{"compound": "HfZrCN", "space_group": "#160", "method": "DFT (PBEsol)", "atomic volume [A^3/atom]": 12.0}
{"compound": "layered hexagonal AlN", "method": "PET-MAD-S 1.6 (machine-learned potential)", "atomic volume [A^3/atom]": 9.8, "experiment": "AlN (P63mc): volume 10.43 Å³/atom (diffraction)"}
{"compound": "4H-Ge", "space_group": "#194", "system": "started as P63/mmc", "method": "RPBE", "atomic volume [A^3/atom]": 24.5, "experiment": "Ge (Fd-3m): volume 22.63 Å³/atom (298 K, diffraction)"}
{"compound": "orthorhombic perovskite BaPbO₃", "method": "AM05", "atomic volume [A^3/atom]": 16.3, "experiment": "volume 15.44 Å³/atom (diffraction)"}
{"compound": "ScInAlN₃ (scandium indium aluminum nitride)", "space_group": "#107", "system": "+1.5% biaxial strain in the (001) plane", "method": "PET-OMat-S (machine-learned potential)", "atomic volume [A^3/atom]": 11.4}
{"compound": "PtNiTe₂ (platinum nickel telluride)", "space_group": "#160", "system": "+0.75% biaxial strain in the (0001) plane", "method": "optB88-vdW", "atomic volume [A^3/atom]": 22.2}
{"compound": "PdNi₃Si₂ (palladium nickel silicide)", "space_group": "#164", "system": "at 1.5 GPa", "method": "MACE-MPA-0 (machine-learned potential)", "atomic volume [A^3/atom]": 11.7}
{"compound": "ordered W₀.₅Mo₀.₅S₂", "space_group": "#187", "system": "+0.75% biaxial strain in the (0001) plane", "method": "PBE+D3(BJ)", "atomic volume [A^3/atom]": 17.6}
{"compound": "ordered In₀.₅Ga₀.₂₅Al₀.₂₅As", "space_group": "#25", "method": "DFT-LDA", "atomic volume [A^3/atom]": 24.8}
{"compound": "MnFeAs (manganese iron arsenide)", "space_group": "#189", "system": "+1.5% biaxial strain in the (10-10) plane", "method": "DFT (PBE)", "atomic volume [A^3/atom]": 13.3, "experiment": "unstrained MnFeAs (P-62m): volume 13.38 Å³/atom (diffraction)"}
{"compound": "KInSe₂ (potassium indium selenide)", "space_group": "#115", "method": "WC", "atomic volume [A^3/atom]": 34.2, "experiment": "KInSe2 (C2/c): volume 31.17 Å³/atom (diffraction)"}
{"compound": "Ru₂NiAl₃ intermetallic", "space_group": "#47", "system": "+0.75% uniaxial strain along [100]", "method": "PET-MAD-S 1.6 (machine-learned potential)", "atomic volume [A^3/atom]": 12.8}
{"compound": "ScAuGe (scandium gold germanide)", "space_group": "#186", "method": "r2SCAN meta-GGA", "atomic volume [A^3/atom]": 18.7, "experiment": "volume 18.34 Å³/atom (diffraction)"}
{"compound": "SnPb₂S₃ (tin lead sulfide)", "space_group": "#139", "system": "+0.75% uniaxial strain along [001]", "method": "SCAN", "atomic volume [A^3/atom]": 25.9}
{"compound": "In₂ScGaO₆ (indium scandium gallium oxide)", "space_group": "#146", "system": "-1.6% uniaxial strain along [11-20]", "method": "PET-OMat-S (machine-learned potential)", "atomic volume [A^3/atom]": 12.0}
{"compound": "Sn₂SeCTe₅", "space_group": "#156", "method": "r2SCAN+rVV10", "atomic volume [A^3/atom]": 27.9}